Simulation summary

According to LAK, HgMgSeTe (R3m) has a calculated VBM–CBM gap of 0.64 eV. At the LDA level, WS$_{2}$ (P6$_{3}$/mmc) ((0001) in-plane biaxial strain of +1.5%) shows a calculated VBM–CBM gap of 0.79 eV. In experiments on unstrained WS2 (2H, P63/mmc), the band gap is 1.3 eV (indirect). According to HSE06, Sb2Te3 (R-3m) (-1.5% uniaxial strain along [11-20]) has a calculated VBM–CBM gap of 0.00 eV. When unstrained Sb2Te3 (tetradymite, R-3m) is measured, the band gap is 0.3 eV (298 K). According to PBE, GeSi4 (C2/m) (+1% uniaxial strain along [010]) has a calculated VBM–CBM gap of 0.51 eV. In experiments on Si0.8Ge0.2 (alloy, amorphous), the optical gap is 1.62 eV (film, hydrogenated (a-Si1-xGex:H), glow discharge). At the rev-vdW-DF2 level, Ge₄SSeTe₂ (Pm) (4.5 GPa) shows a calculated VBM–CBM gap of 0.00 eV. At the GFN1-xTB (tight binding) level, Si$_{2}$CGe (P3m1) ((0001) in-plane biaxial strain of +1%) shows a calculated VBM–CBM gap of 0.00 eV. At the PBEsol level, TiNbO$_{4}$ (Pmn2$_{1}$) ((100) in-plane biaxial strain of -1.2%) shows a calculated VBM–CBM gap of 0.00 eV. According to SCAN, Fe$_{5}$Co$_{2}$Ni$_{3}$ (P2/m) (+2% uniaxial deformation along [010]) has a calculated VBM–CBM gap of 0.00 eV. According to PBE+D3, Ga2Te3 (R-3m) has a calculated VBM–CBM gap of 0.00 eV. When Ga2Te3 (sphalerite type, F-43m) is measured, the band gap is 1.1 eV. According to revTPSS, Na$_{3}$BN$_{2}$ (P2$_{1}$/c) has a calculated VBM–CBM gap of 1.83 eV. According to LDA, NiBrI (R3m) has a calculated VBM–CBM gap of 0.00 eV. According to GW (G0W0@PBEsol), CuScO2 (P63/mmc) (on the lattice of CuInO2) has a calculated VBM–CBM gap of 3.56 eV. As measured, unstrained CuScO2 (phase not stated) has an optical gap of 3.3 eV. At the LDA level, InVS₂Se₂ (Cm, no. 8) shows a calculated VBM–CBM gap of 0.00 eV. At the PBE0 level, Cu$_{2}$GaAlO$_{4}$ (P$\bar{3}$m1) ((0001) in-plane biaxial strain of +1%) shows a calculated VBM–CBM gap of 3.38 eV. Measurements on unstrained CuAl0.5Ga0.5O2 (alloy, R-3m) find a band gap of 2.84 eV (optical absorption). According to optB88-vdW, AgCu$_{5}$Sn$_{2}$ (Pm) ((100) in-plane biaxial strain of +1%) has a calculated VBM–CBM gap of 0.00 eV. According to PBE, Na$_{4}$Cd$_{2}$CS$_{2}$ (P4/mmm) (constrained to the Na$_{4}$Mg$_{2}$CS$_{2}$ lattice) has a calculated VBM–CBM gap of 0.00 eV. At the GW (G0W0@PBEsol) level, CSi3O8 (C2/m) shows a calculated VBM–CBM gap of 5.29 eV. According to WC, TaTeF2 (P4/mmm) has a calculated VBM–CBM gap of 0.00 eV. According to PBEsol, PbSi$_{3}$ (P$\bar{4}$m2) (constrained to the GeSi$_{3}$ lattice) has a calculated VBM–CBM gap of 0.00 eV. According to PBE0, α-CsCl (Pm$\bar{3}$m) ((001) in-plane biaxial strain of +1%) has a calculated VBM–CBM gap of 6.97 eV. Measurements on unstrained CsCl (CsCl type, Pm-3m) find a band gap of 8.3 eV (mostly low-temperature values). According to LDA, VCuO$_{4}$ (Imma) (+3% [001] uniaxial strain, lateral dimensions fixed) (remark: doubtful: the gap is so narrow that the bands may be crossed or inverted) has a calculated VBM–CBM gap of 0.13 eV. At the GW (G0W0@PBE) level, Zn$_{2}$SSe (P$\bar{4}$m2) ((110) in-plane biaxial strain of +1.5%) shows a calculated VBM–CBM gap of 2.16 eV. According to r2SCAN, TiVN$_{2}$ (Pmm2) ((010) in-plane biaxial strain of +2%) has a calculated VBM–CBM gap of 0.00 eV. According to PBE+D3(BJ), AgAuBr$_{2}$ (P3m1) (under 0.5 GPa) (remark: doubtful: the gap is so narrow that the bands may be crossed or inverted) has a calculated VBM–CBM gap of 0.11 eV.